## Y3Au3Sb4 (I-43d)
r²SCAN+rVV10 results
D$_{calc}$: 9.31 g/cm³
decomposition energy ΔE$_d$ (compound minus competing phases): -52 meV per atom
crystal binding energy relative to isolated atoms: 4.50 eV atom⁻¹
experiment: density 9.35 g/cm³ (directly measured density)

## Mn$_2$Co$_2$RhAs (manganese cobalt rhodium arsenide) (No. 164)
r²SCAN results
cell volume per atom: 12.5 A^3/atom

## CaReF6 (R-3)
r²SCAN results
calculated minimum direct band gap: 2.76 eV

## Lu$_2$CrFeSi$_4$ (lutetium chromium iron silicide) (No. 38), spin-paired calculation
r²SCAN results
cell volume per atom: 16.0 A^3/atom

## KAuO (I4/mmm)
r²SCAN+rVV10 results
cell volume per atom: 21.1 A^3/atom

## ZrTiTaB6 (P-6m2)
r²SCAN results
magnetic moment per atom: 0.00 μB per atom

## SnF2 (Fm-3m)
GGA-PBE results
magnetic moment per atom: 0.00 μB per atom

## BeVO2(AsO4) (Fdd2)
r²SCAN results
magnetic moment per atom: 0.00 μB per atom

## Ca$_2$CoZr$_2$O$_7$ (calcium cobalt zirconium oxide) (No. 15)
r²SCAN+U results
maximum local magnetic moment: 2.47 Bohr magnetons
saturation magnetisation μ_0M_s: 0.00 T
E(lowest non-FM order) − E(FM): -9 meV per magnetic atom

## LaYN$_2$ (lanthanum yttrium nitride) (No. 166)
GW (G0W0@r²SCAN) results
calculated VBM–CBM gap: 0.80 eV

## Y-Cu-Be-Al compound Y$_2$Cu$_6$Be$_9$Al$_2$ (No. 166)
GGA-PBE results
formation energy from the elements: -0.19 eV atom⁻¹

## Sr$_2$BiNiO$_6$ (strontium bismuth nickel oxide) (No. 87)
r²SCAN results
D$_{calc}$: 6.91 g/cm³
decomposition energy ΔE$_d$ (compound minus competing phases): 120 meV per atom
crystal binding energy relative to isolated atoms: 4.61 eV atom⁻¹

## AsCdGeP (No. 24)
r²SCAN results
D$_{calc}$: 5.07 g/cm³
decomposition energy ΔE$_d$ (compound minus competing phases): 6 meV per atom
crystal binding energy relative to isolated atoms: 2.96 eV atom⁻¹

## NaSrBiO$_3$ (sodium strontium bismuth oxide) (No. 144)
r²SCAN+rVV10 results
D$_{calc}$: 6.37 g/cm³
crystal binding energy relative to isolated atoms: 4.38 eV atom⁻¹

## CdCl2-type nickel chloride
r²SCAN+rVV10 results
calculated VBM–CBM gap: 2.33 eV
experiment: band gap 4.7 eV (single crystal, 100 K, photoconductivity)

## Cl$_3$GeH$_4$N (No. 160)
r²SCAN+D4 results
magnetic moment per atom: 0.00 μB per atom

## CrTaOF5 (P1)
r²SCAN+U results
magnetic moment per atom: 0.00 μB per atom

## RuTa2S4 (Pnnm)
r²SCAN results
magnetic moment per atom: 0.00 μB per atom

## V-Ni-Pt compound VNiPt (No. 44)
r²SCAN results
modulus of elasticity in shear: 104 GPa
E: 275 GPa

## TlBiF$_6$ (thallium bismuth fluoride) (No. 31)
r²SCAN results
D$_{calc}$: 8.31 g/cm³
decomposition energy ΔE$_d$ (compound minus competing phases): -9 meV per atom
crystal binding energy relative to isolated atoms: 3.52 eV atom⁻¹

## Cr$_2$UO$_6$ (chromium uranium oxide) (No. 162)
r²SCAN+U results
bulk elastic modulus: 219 GPa

## hexagonal YPdAl (P-62m)
GGA-PBE results
magnetic moment per atom: 0.00 μB per atom

## BaCu2SiSe4 (Ama2)
GGA-PBE results
cell volume per atom: 25.2 A^3/atom

## Tl$_2$CuFeF$_6$ (thallium copper iron fluoride) (No. 225)
r²SCAN+rVV10 results
cell volume per atom: 14.2 A^3/atom

## BrCs$_2$F$_5$Ge (No. 107)
r²SCAN+rVV10 results
cell volume per atom: 21.2 A^3/atom

## ZnFeO$_2$ (zinc iron oxide) (No. 33)
PBE+U results
formation energy from the elements: -1.57 eV atom⁻¹

## SnS2O7 (P21)
GGA-PBE results
formation energy from the elements: -1.26 eV atom⁻¹

## Fe$_2$Ni$_3$O$_{12}$Te$_2$ (No. 1)
r²SCAN results
cell volume per atom: 10.8 A^3/atom

## ordered Na$_{0.5}$Li$_{0.5}$FeO$_2$ (No. 74)
r²SCAN+U results
D$_{calc}$: 4.32 g/cm³
decomposition energy ΔE$_d$ (compound minus competing phases): 46 meV per atom

## Co$_4$GeMg$_2$O$_8$ (No. 139)
r²SCAN+U results
calculated minimum direct band gap: 3.25 eV

## CaMn$_3$C$_4$ (calcium manganese carbide) (No. 215), double counting: fixed, kelvin: 600
PBEsol+DMFT at 600 K with a fixed double counting, paramagnetic results
gap in the paramagnetic DMFT spectral function: 0.0 eV
effective mass enhancement from dynamical mean-field theory: 2.1
Sommerfeld coefficient γ per formula unit from DMFT: 69.3 mJ/(mol K²)
largest long-lived local moment along one axis in paramagnetic DMFT: 1.0 Bohr magnetons
max. local √⟨m_z²⟩ (DMFT): 2.14 Bohr magnetons

## Sc$_3$WO$_6$ (scandium tungsten oxide) (No. 206)
r²SCAN results
formation energy from the elements: -3.20 eV atom⁻¹